Computed values

When Sr2CuS3 (#71) is calculated with r²SCAN, the average volume per atom is 23.6 A^3/atom.
We ran PET-OMAD-S (machine-learned potential) on In3Ga2AsSb4 (#160) (-2.25% uniaxial strain along [0001]) and found that its average volume per atom is 30.5 A^3/atom.
When WSe3 (Pm-3m) (+0.8% biaxial strain in the (001) plane) is calculated with SOGGA11, the average volume per atom is 30.6 A^3/atom.
When scandium orthoaluminate (#11) is calculated with MACE-MPA-0 (machine-learned potential), the average volume per atom is 12.2 A^3/atom. Measurements on ScAlO3 (Pnma) find a volume of 9.30 Å³/atom (283 K, diffraction).
We ran PET-OMat-S (machine-learned potential) on AlB5Sb5As (#6) and found that its average volume per atom is 19.3 A^3/atom.
When In3GaSbAs3 (P3m1) is calculated with HSE06, the average volume per atom is 28.7 A^3/atom.
When ZnHgTi2O6 (#146) (+2.4% uniaxial strain along [0001]) is calculated with PBEsol, the average volume per atom is 11.3 A^3/atom.
When SrMgSb (#139) (at 8 GPa) is calculated with r²SCAN, the average volume per atom is 25.7 A^3/atom.
When TaW3Mo4 (#47) (+1.5% biaxial strain in the (100) plane) is calculated with HISS, the average volume per atom is 16.1 A^3/atom.
We ran HSEsol on Pd3In (#221) and found that its average volume per atom is 15.5 A^3/atom.
When spinel trizirconium tetranitride is calculated with r²SCAN, the average volume per atom is 13.6 A^3/atom. When Zr3N4 (I-43d) is measured, the volume is 10.94 Å³/atom (diffraction).
We ran r²SCAN on BaMg2Cu2 (I4/mmm) and found that its average volume per atom is 23.6 A^3/atom.
We ran HSE06 on Mg4RhPd2Au (#166) (-2% uniaxial strain along [0001]) and found that its average volume per atom is 15.7 A^3/atom.
When CoNi5 (#123) (+1.6% uniaxial strain along [110]) is calculated with HSE03 (remark: doubtful: the cell isn't fully relaxed), the average volume per atom is 11.3 A^3/atom.
When Mo5Nb3 (#123) is calculated with r²SCAN+D3(BJ)-ATM, the average volume per atom is 16.3 A^3/atom.
We ran PBEsol on Hg2MgSe2Te (#119) and found that its average volume per atom is 29.7 A^3/atom.
We ran r²SCAN on Ag5SnSb (#123) and found that its average volume per atom is 20.8 A^3/atom.
We ran PET-OMAD-S (machine-learned potential) on MnIr (#51) (remark: not the ground state) and found that its average volume per atom is 12.2 A^3/atom. When MnIr (P4/mmm) is measured, the volume is 13.53 Å³/atom (diffraction).
When PNO (#9) (+1% biaxial strain in the (001) plane) is calculated with LDA, the average volume per atom is 12.0 A^3/atom.
We ran r²SCAN on Pd4AuSn (#12) (-1.5% uniaxial strain along [001]) and found that its average volume per atom is 16.0 A^3/atom.
We ran PET-OMAD-S (machine-learned potential) on LaSnP2 (#123) and found that its average volume per atom is 24.7 A^3/atom.
When Mo4As7P (#156) is calculated with PET-OMAD-S (machine-learned potential), the average volume per atom is 18.2 A^3/atom.
We ran HSE06+D3(BJ) on arsenic(III) selenide (#12) (-1% uniaxial strain along [010]) and found that its average volume per atom is 22.2 A^3/atom. In the lab, unstrained As2Se3 (C2/m) shows a volume of 23.13 Å³/atom (diffraction).
We ran LDA on Ta2Pb (#139) and found that its average volume per atom is 19.0 A^3/atom.
We ran r²SCAN+D3(BJ)-ATM on Ag2ZnSiO4 (I-42m) and found that its average volume per atom is 12.7 A^3/atom. In the lab, Ag2ZnSiO4 (Pc) shows a volume of 12.98 Å³/atom (diffraction).
When In4N2PAs (#82) is calculated with PBEsol, the average volume per atom is 20.3 A^3/atom.
We ran r²SCAN on Ba2MgIn3 (#8) (at 0.5 GPa) and found that its average volume per atom is 32.6 A^3/atom.
When Hf2GaN (#8) is calculated with PBEsol, the average volume per atom is 15.2 A^3/atom.
When Ir5Ru3 (#123) is calculated with HISS, the average volume per atom is 13.5 A^3/atom.
We ran r²SCAN on Ti5NbC3N3 (#156) and found that its average volume per atom is 10.0 A^3/atom.
We ran MACE-MPA-0 (machine-learned potential) on Zr2As (#129) and found that its average volume per atom is 19.3 A^3/atom.
We ran PBEsol on Pt2Al3 (#164) and found that its average volume per atom is 15.9 A^3/atom.